First-principles data

GGA-PBEsol predicts that Ag substituting for Bi (next to 6 Cu) in AuCu5Sn4Bi2 (space group P3m1) (1 in 6) has a density of states N(E) averaged over approximately EF ± 0.4 eV of 0.353 states/eV per atom.
r2SCAN meta-GGA predicts that H substituting for O (3-fold site) in BaMnO8S2 (space group #148) (1 out of 32) has an a-axis lattice constant of 4.948 angstrom, a c-axis lattice parameter of 22.20 angstrom and an atomic volume change ΔΩ/Ω0 of 0.241 %.
r²SCAN+SOC gives W substituting for Ti in Al2Ni4ScTi (space group #123) (1 out of 4) a substitution energy of 1.64 eV.
SOGGA gives the (001) surface of LaBrI2 (space group P21/m) (7.5 Å film) a conduction band minimum below the vacuum level of 3.79 eV.
r2SCAN meta-GGA predicts that Ca3Nb2O8 (space group #12) has an average electron effective mass of 0.65 m₀.
HSE06 hybrid DFT predicts that Co2InTi2 (101) (space group #127) (film thickness 10.7 Å) has a work function Φ of 3.69 eV.
r2SCAN meta-GGA gives Po substituting for S in a sheet of Re2SSeTe2 (1 out of 6) a calculated largest energy gap near the Fermi level of 1.192 eV and a calculated occupied-unoccupied gap of 1.192 eV.
GGA-PBEsol predicts that Hg2Ir3Mo2Ni (space group #107) has a longitudinal wave velocity of the polycrystalline aggregate of 4.525 km s⁻¹, a vt (polycrystal) of 2.301 km s⁻¹ and a Debye temperature from elastic constants of 309.5 K.
HSE06 hybrid DFT gives Br3InMg (010) (space group #62) (film thickness 3.9 Å) an ionization potential of 6.73 eV.
r2SCAN meta-GGA predicts that the (010) surface of MgCd4Se2Te3 (space group Cm) (6.7 Å film) has a calculated band gap of 2.07 eV.
r²SCAN+D3(BJ) gives Ga4AlP4As (space group I-4m2) (remark: doubtful: it includes the strain energy of another functional's geometry) a formation energy from the elements of -0.54 eV per atom.
PBEsol+SOC predicts that Eu2CN2Cl2 (space group C2/m) has a maximum local spin moment of 6.613 μB and a highest atom-resolved orbital moment mL in absolute value of 0.065 μB.
HSE06 hybrid DFT predicts that the (010) face of silver aluminum sulfide (AgAlS2) (space group #33) (film thickness 15.7 Å) has a calculated band gap of 3.23 eV. Experimentally, bulk AgAlS2 (I-42d) has a band gap of 3.13 eV (single crystal, room-temperature gap).
GGA-PBEsol predicts that As11In14Sb2Sn (space group #1) has a calculated occupied-unoccupied gap of 0.000 eV.
r2SCAN meta-GGA gives SrCaSnO4 (space group Cmcm) a formation energy from the elements of -2.63 eV per atom.
MS1 gives a (001)-oriented film of F6GaNb (≈13-Å-thick layer with the outermost F substituted by Br, indices in the ordered crystal's lattice basis) a conduction band minimum below the vacuum level of 4.33 eV.
HISS gives FeSc2Si2 (space group #12) a density of states N(E) averaged over approximately EF ± 0.2 eV of 0.295 states/eV per atom.
HSE06 hybrid DFT predicts that the (001) surface of VOF (space group P41212) (7.6 Å film) has a γ_surf of 1.50 J/m^2.
r2SCAN meta-GGA gives C6NbSc3Ta2 (space group #12) a density of states N(E) averaged over approximately EF ± 0.4 eV of 0.140 states/eV per atom.
r2SCAN meta-GGA gives AlCrHfRu (space group #216) a frequency of the lowest Γ-point optical mode (negative values denote imaginary frequencies) of 195.9 cm⁻¹.
r2SCAN meta-GGA gives a neutral Hf vacancy (site 3 of 3) in Hf6VC7 (space group C2/m) (42-atom cell, from the pure elements) a formation energy E_f of 8.39 eV.
SCAN+rVV10 gives AlGeTa6 (space group #200) a density of states N(E) averaged over approximately EF ± 0.4 eV of 0.985 states/eV per atom.
PBEsol+SOC predicts that Ru substituting for Al in 2H delafossite copper aluminum oxide (with 12.5% ruthenium) has a total spin magnetic moment of the cell of 0.929 μB, a maximum local spin moment of 0.671 μB and a highest atom-resolved orbital moment mL in absolute value of 0.011 μB.
HSE03 predicts that a (110)-oriented film of Al2Ir2NiRu3 (≈8-Å-thick layer with the outermost Al substituted by Ti, indices in the ordered crystal's lattice basis) has a work function Φ of 4.88 eV.